At the DFT (PBE) level, germanium-site iron in a sheet of MgGeBr$_{6}$ (1/4 substitution) shows an ionization potential (IP) of 6.43 eV.
At the DFT (PBE) level, the (100) HfTiO$_{4}$ surface [I-4m2, #119] (3.9-Å-thick slab) shows an ionization potential (IP) of 7.19 eV.
According to hybrid DFT (HSE06), boron-site aluminum in a sheet of BN (1/16 substitution) (remark: doubtful) has an ionization potential (IP) of 6.65 eV.
At the WC level, the (100) TiWO$_{5}$ surface [Pmn2$_{1}$, #31] (9.4-Å-thick slab) shows an ionization potential (IP) of 6.56 eV.
At the DFT (PBEsol) level, the (110) surface of zinc-blende BP [F-43m] (20.9 Å film) shows an ionization potential (IP) of 5.49 eV.
At the hybrid DFT (HSE06) level, the (11-20) Al$_{2}$BAs$_{3}$ surface [P3m1, #156] (3.8-Å-thick slab) shows an ionization potential (IP) of 5.94 eV.
At the hybrid DFT (HSE06) level, a freestanding sheet of alpha-Bi$_{2}$Se$_{3}$ (3-layer stack) shows an ionization potential (IP) of 5.81 eV.
At the DFT (PBEsol) level, the (11-20) Cd$_{2}$Be$_{2}$S$_{3}$Te surface [P3m1, #156] (5.9-Å-thick slab) shows an ionization potential (IP) of 5.63 eV.
At the DFT (r2SCAN) level, the (010) In$_{3}$GaN$_{4}$ surface [Cm, #8] (3.5-Å-thick slab) shows an ionization potential (IP) of 5.55 eV.
According to HSE03, the (11-20) Ga$_{2}$AlP$_{2}$Sb surface [P3m1, #156] (6.1-Å-thick slab) has an ionization potential (IP) of 5.42 eV.
At the rev-vdW-DF2 level, a freestanding sheet of SiP$_{2}$ [Pbam, #55] (2-layer stack) shows an ionization potential (IP) of 5.39 eV.
At the DFT (PBE) level, the (100) tetragonal SrHfO$_{3}$ surface [I4/mcm, #140] (8.7-Å-thick slab) shows an ionization potential (IP) of 5.90 eV.
According to DFT (LDA), a film, in (010) orientation, of SrCaH$_{4}$ (approximately 14 Å thick, indexed in the ordered unit cell, with Cl on the outermost H sites) has an ionization potential (IP) of 5.61 eV.
At the DFT (LDA) level, a freestanding sheet of β-HfNI (2-layer stack) shows an ionization potential (IP) of 5.20 eV.
According to DFT (PBE), the (001) surface of SnS2 [Fd-3m] (10.5 Å film) has an ionization potential (IP) of 6.00 eV. Experimentally, SnS2 (2H polytype, hexagonal layered, P-3m1) has an ionisation energy of 6.44 eV (single crystal, (001) face, 300 K, XPS valence band and secondary electron cut-off).
According to DFT (PBE), the (100) surface of orthorhombic Cu2GeSe3 [Imm2] (4.0 Å film) has an ionization potential (IP) of 4.38 eV.
At the r²SCAN+rVV10 level, the (010) surface of TaVO5 [P21/m] (5.6 Å film) shows an ionization potential (IP) of 7.24 eV.
According to HSE06@PBE, the (11-20) InGaN$_{2}$ surface [P3m1, #156] (10.1-Å-thick slab) has an ionization potential (IP) of 6.09 eV.
At the DFT (LDA) level, the (010) surface of Bi4S3Te3 [Cm] (8.4 Å film) shows an ionization potential (IP) of 4.84 eV.
According to vdW-DF-cx, the (010) TiSiO$_{4}$ surface [Cmmm, #65] (15.7-Å-thick slab) has an ionization potential (IP) of 7.51 eV.
According to DFT (PBEsol), the (11-20) surface of InBPSb [P3m1] (5.8 Å film) has an ionization potential (IP) of 4.89 eV.
According to r²SCAN+rVV10, the (010) Nb$_{2}$O$_{5}$ surface [Pmmn, #59] (12.9-Å-thick slab) has an ionization potential (IP) of 6.09 eV. Experimentally, Nb2O5 (phase not stated) has an ionisation energy of 7.79 eV.
According to DFT (PBE), the (110) zinc-blende InSb surface (9.4-Å-thick slab) has an ionization potential (IP) of 4.57 eV. Experimentally, the (110) surface of InSb (F-43m) has an ionisation energy of 4.77 eV (single crystal, (110) face, photoelectric threshold).
At the PBE+D3 level, the (010) Cd$_{4}$S$_{3}$Se surface [Cm, #8] (10.6-Å-thick slab) shows an ionization potential (IP) of 5.89 eV.
According to rev-vdW-DF2, a freestanding sheet of WMoSe$_{4}$ [Pmmn, #59] (5-layer stack) has an ionization potential (IP) of 5.10 eV.
According to HSE06@PBE, the (100) rutile GeO$_{2}$ surface (13.3-Å-thick slab) has an ionization potential (IP) of 9.74 eV.
According to HSE06@PBE, the (110) 3C-SiC surface [F-43m, #216] (7.7 Å slab, dangling bonds saturated with H) has an ionization potential (IP) of 5.74 eV.
At the DFT (PBE) level, the (11-20) surface of LaYO3 [P-3m1] (5.6 Å film) (remark: doubtful: the cell's symmetry or starting geometry may have kept it from a lower structure) shows an ionization potential (IP) of 3.70 eV.
According to HSE06@PBE, the (110) chalcopyrite-type LiPN$_{2}$ surface (9.7-Å-thick slab) has an ionization potential (IP) of 7.05 eV.
According to hybrid DFT (HSE06), the (0001) β-Si$_{3}$N$_{4}$ surface [P6$_{3}$/m, #176] (7.3-Å-thick slab) has an ionization potential (IP) of 6.63 eV.
At the r²SCAN+rVV10 level, the (100) surface of ZrO2 [Pca21] (5.3 Å film) (remark: doubtful: the cells may differ in a second way, such as a distortion that only some of them made, so their differences needn't come from the stated change) shows an ionization potential (IP) of 7.66 eV.
According to hybrid DFT (HSE06), the (100) Al$_{5}$P$_{2}$As$_{3}$ surface [I-4m2, #119] (7.9-Å-thick slab) has an ionization potential (IP) of 5.95 eV.